DFT results

crystal  symmetry  system  experiment  theory  remark  result
ordered Mg<sub>0.4</sub>Cd<sub>0.6</sub>S<sub>0.8</sub>Te<sub>0.2</sub>  I-4m2  Cu dopant on a Mg site, 25% Cu doping  -  PBEsol+U  -  net μ<sub>spin</sub> per cell 0.919 Bohr magnetons; maximum site-projected spin moment 0.265 Bohr magnetons
Pb8Se5STe2  F222  -  -  hybrid DFT (HSE06)  doubtful: the cell's symmetry or starting geometry may have kept it from a lower structure  mixing energy relative to Pb<sub>4</sub>Se<sub>3</sub>Te and Pb<sub>4</sub>S<sub>3</sub>Te in the Fmmm structure 3.392 meV per atom
Al<sub>8</sub>Ni<sub>4</sub>Ca  C2/m  neutral Al vacancy (10-fold site), supercell of 26 atoms  -  DFT (PBEsol)  -  mean density of states in a window of roughly ±0.4 eV centred on E<sub>F</sub> 0.436 states/eV per atom
ZnTi<sub>8</sub>Sb<sub>2</sub>  C2/m  -  -  PET-MAD-S 1.6 (machine-learned potential)  without LO-TO splitting  highest phonon wavenumber at q = 0 (without LO–TO splitting) 276 cm⁻¹
hcp Co  -  -  ordered moment 1.71 μB (powder, for Co)  DFT (r2SCAN)  -  mean density of states in a window of roughly ±0.4 eV centred on E<sub>F</sub> 0.834 states/eV per atom; electron spin polarization in an energy window around E<sub>F</sub> -69.99 %; maximum site-projected spin moment 1.852 Bohr magnetons
Hf<sub>4</sub>MgS<sub>8</sub>  C2/m  neutral Mg-on-Hf antisite (site 1 of 2), supercell of 26 atoms  -  hybrid DFT (HSE06)  -  mean density of states in a window of roughly ±0.4 eV centred on E<sub>F</sub> 0.252 states/eV per atom
Y<sub>6</sub>BSe<sub>3</sub>S<sub>2</sub>(010)  C2/m  5.9 Å thin film  -  rev-vdW-DF2  doubtful: it includes the strain energy of another functional's geometry  γ<sub>surf</sub> 1.1 J m-2
Zn<sub>2</sub>Cd<sub>4</sub>Se<sub>3</sub>STe<sub>2</sub>  Cm  -  -  PBEsol+D3(BJ)  doubtful: it includes the strain energy of another functional's geometry  mixing energy relative to Cd<sub>2</sub>ZnS<sub>2</sub>Te and Cd<sub>2</sub>ZnSe<sub>2</sub>Te in the P3m1 structure 6.317 meV per atom
Ta<sub>2</sub>O<sub>5</sub>  Cmmm  neutral P in an interstitial position, 28-atom cell, chemical potentials of the pure elements  -  DFT (PBEsol)  -  energy of formation 2.7 eV
ordered Sc<sub>1.5</sub>In<sub>0.5</sub>N  P6<sub>3</sub>/mmc  -  -  PET-OMAD-S (machine-learned potential)  -  ΔH<sub>f</sub> -1.6 eV per atom
GaCsBr<sub>4</sub>  Pnma  -  -  hybrid DFT (HSE06)  -  calculated largest eigenvalue gap in the neighborhood of the Fermi level 4.712 eV; calculated occupied-unoccupied gap 4.712 eV
Zn2GaPN4  I-4  (100) surface, 4.5 Å film  -  hybrid DFT (HSE06)  -  calculated smallest valence-to-conduction band gap at the same k-point 2.151 eV
AgK<sub>2</sub>Sb  Cmcm  -  -  SevenNet-l3i5 (machine-learned potential)  -  polycrystalline shear modulus in the Voigt-Reuss-Hill approximation 7.22 GPa; Hill-averaged Young's modulus 18.84 GPa; Poisson's ratio (Hill) 0.305; aggregate compressional wave velocity V<sub>P</sub> 2.666 km s⁻¹; S-wave velocity of the polycrystalline material 1.412 km s⁻¹; elastic-constant Debye temperature T<sub>D</sub> 143.2 K
Cu2Ga2STe3  C2  Hg substituting for Cu, 1 in 8  -  DFT (PBEsol)  doubtful  substitution energy E<sub>sub</sub> 1.0 eV
Ir<sub>2</sub>Si  Pnma  Sn dopant on a Si site, 1 out of 8  -  DFT (r2SCAN)  -  unit-cell edge length a 5.324 Å; cell length b 4.017 Å; unit cell dimension c 7.743 Å; average nearest-neighbor distance at the 7-coordinate dopant site 2.612 Å; per-atom volume change ΔV/V<sub>0</sub> 2.627 %
Sn<sub>2</sub>AuPtSr  P4/nmm  -  -  DFT (PBEsol)  -  calculated bandgap energy 0.0 eV
AlCuNi(010)  Cmcm  5.9 Å thin film  -  hybrid DFT (HSE06)  doubtful: it includes the strain energy of another functional's geometry  γ<sub>surf</sub> 2.0 J m-2
In<sub>2</sub>PdCa  Cmcm  -  -  DFT (PBEsol)  without LO-TO splitting  highest phonon wavenumber at q = 0 (without LO–TO splitting) 193 cm⁻¹
TiAu<sub>3</sub>NaTe<sub>4</sub>  P-43m  -  -  PBEsol+U  -  elastic stiffness constant C<sub>44</sub> 2.08 GPa; Poisson's ratio (Hill) 0.453
Cs<sub>3</sub>GeF<sub>7</sub>  P4/mbm  neutral Cs vacancy (6-fold site), supercell of 44 atoms  -  r2SCAN+D3(BJ)  -  net μ<sub>spin</sub> per cell 1 Bohr magnetons; maximum site-projected spin moment 0.314 Bohr magnetons
ordered Zr<sub>0.8</sub>Ti<sub>0.2</sub>Zn(110)  P4/mmm  9.2 Å thin film  -  vdW-DF-cx  -  work function φ 3.5 eV
ZrHf<sub>2</sub>S<sub>3</sub>Se<sub>3</sub>  R3  -  -  DFT-LDA  doubtful: it includes the strain energy of another functional's geometry  ΔH<sub>f</sub> -1.5 eV per atom
NiAs-type TiSe  -  Cu dopant on a Ti site, 1 out of 18  -  hybrid DFT (HSE06)  doubtful: it includes the strain energy of another functional's geometry  substitution energy E<sub>sub</sub> 2.0 eV
PdNa<sub>2</sub>Se<sub>2</sub>(100)  Cmc2<sub>1</sub>  7.4 Å thin film  -  DFT-LDA  doubtful: it includes the strain energy of another functional's geometry  γ<sub>surf</sub> 1.0 J m-2